Calculated properties

* CuAu3 (Pm-3m): DFT (r2SCAN) Fermi velocity averaged over the Fermi surface 9.680 10⁵ m/s
* MoSiC2 (P3m1): DFT (r2SCAN) lattice parameter along the a axis 3.115 Å, length of lattice vector c 10.99 Å
* CdTe(110) slab, 9.2 Å thick layer: HSE06@PBE VBM depth below vacuum 5.67 eV [experiment: ionisation energy = 5.8 eV ((110) face)]
* IrNi2Cu (Pmmm): optB86b-vdW calculated Eg 0.00 eV
* InGa2Al3Sb6 (C2): DFT-PBE lattice parameter along the a axis 14.05 Å, lattice parameter b 6.286 Å, length of lattice vector c 8.902 Å, ρ 4.744 g/cm³, mean NN distance 2.705 Å, lattice parameter β (conventional cell) 108.4 deg
* rhombohedral Bi2Te3: r2SCAN+rVV10 direction-averaged hole mass mh (harmonic mean) 0.159 m0 [experiment: hole mass = 0.21 m_e (300 K)]
* Co2NiSi6(100) slab (I4/mmm), 7.5 Å thick layer: DFT (LDA) density of states within about 0.2 eV of the Fermi energy 0.567 states/eV per atom
* LiAg2Ge(110) slab (Fm-3m), 11.4 Å thick layer: DFT-PBEsol (remark: doubtful: it includes the strain energy of another functional's geometry) surface energy γ 0.83 J m-2